Relaxed structures from a DFT study of interstitial Mg in ZnSe (F-43m)

They can include metastable forms and reference structures, such as a clean host or a free molecule. Learned potentials proposed many of the starting structures, and made any amorphous part.

A periodic cell (MgSe27Zn27), relaxed in DD-RSH-CAM:
55
Lattice="-8.4998 0 8.4998 0 8.4998 8.4998 -8.4998 8.4998 0" pbc="T T T"
Zn -2.822 0.046 2.827
Zn -5.666 2.84 2.835
Zn -2.849 5.675 2.83
Zn -0.027 2.839 2.852
Se -4.255 4.25 4.247
Se -7.087 7.085 4.234
Se -9.917 9.915 4.259
Zn -8.509 8.495 5.622
Zn -5.675 0.044 5.678
Zn -2.849 2.828 5.655
Zn -5.672 5.676 5.652
Zn -0.057 5.674 5.692
Zn -11.235 5.833 5.767
Zn -5.857 11.207 5.807
Se -7.085 4.249 7.073
Se -4.252 7.083 7.065
Se -12.745 9.913 7.088
Se -9.929 12.724 7.072
Se -9.833 7.111 7.17
Se -7.142 9.797 7.191
Zn -2.807 5.678 8.444
Zn -8.507 0.039 8.493
Zn -5.652 2.839 8.476
Zn -8.459 5.614 8.543
Zn -11.379 8.494 8.494
Zn -5.606 8.45 8.55
Zn -8.504 11.379 8.498
Zn -5.715 14.205 8.507
Se -12.671 12.718 9.835
Se -9.929 4.249 9.917
Se -7.056 7.047 9.946
Se -12.768 7.085 9.915
Se -9.812 9.797 9.86
Se -4.249 9.932 9.912
Se -15.593 9.951 9.91
Se -7.083 12.753 9.92
Se -9.926 15.608 9.89
Zn -11.197 11.208 11.144
Zn -5.67 5.661 11.328
Zn -14.197 8.512 11.306
Zn -8.495 14.204 11.289
Zn -8.453 8.451 11.398
Se -12.762 9.921 12.739
Se -9.909 12.755 12.71
Se -9.937 7.082 12.751
Se -7.088 9.933 12.752
Se -15.661 12.716 12.829
Mg -12.687 12.667 12.816
Se -12.721 15.663 12.779
Zn -11.34 8.506 14.161
Zn -8.507 11.344 14.157
Se -9.934 9.937 15.566
Se -12.792 12.755 15.596
Se -15.611 15.606 15.574
Zn -11.342 11.344 16.994

A periodic cell (MgSe27Zn27, charge +1, net moment 1 μB), relaxed in DD-RSH-CAM:
55
Lattice="-8.4998 0 8.4998 0 8.4998 8.4998 -8.4998 8.4998 0" pbc="T T T"
Zn -0.076 0.062 0.082
Zn -2.779 2.778 0.059
Zn -5.681 5.681 0.145
Zn -2.754 0.062 2.763
Zn -0.059 2.771 2.78
Zn -8.498 5.684 2.839
Zn -5.686 8.495 2.839
Zn -5.664 2.843 2.851
Zn -2.847 5.661 2.85
Se -4.252 4.247 4.256
Se -7.082 7.077 4.256
Se -9.918 9.926 4.267
Zn -5.669 0.08 5.667
Zn -8.488 2.842 5.674
Zn -2.847 2.843 5.667
Zn -11.191 5.679 5.656
Zn -5.668 5.668 5.669
Zn -0.137 5.68 5.678
Zn -8.498 8.495 5.652
Zn -2.839 8.494 5.685
Zn -5.672 11.176 5.665
Se -7.081 4.247 7.084
Se -9.898 7.1 7.107
Se -4.253 7.077 7.084
Se -12.747 9.918 7.089
Se -7.107 9.887 7.109
Se -9.936 12.73 7.103
Zn -5.671 2.842 8.488
Zn -8.488 5.66 8.489
Zn -2.839 5.682 8.499
Zn -11.336 8.514 8.501
Zn -5.652 8.494 8.497
Zn -8.51 11.332 8.509
Se -9.918 4.266 9.92
Se -12.729 7.1 9.941
Se -7.103 7.099 9.899
Se -15.571 9.925 9.919
Se -9.917 9.908 9.92
Se -4.263 9.925 9.92
Se -12.736 12.73 9.9
Se -7.101 12.727 9.941
Se -9.918 15.567 9.919
Zn -5.662 5.677 11.203
Zn -8.499 8.512 11.336
Zn -11.329 11.332 11.326
Se -9.936 7.101 12.733
Se -12.727 9.886 12.73
Se -7.09 9.921 12.748
Se -15.602 12.711 12.738
Se -9.896 12.725 12.734
Se -12.69 15.594 12.698
Mg -14.172 14.19 14.165
Se -9.919 9.925 15.575
Se -12.739 12.721 15.598
Se -15.639 15.594 15.647
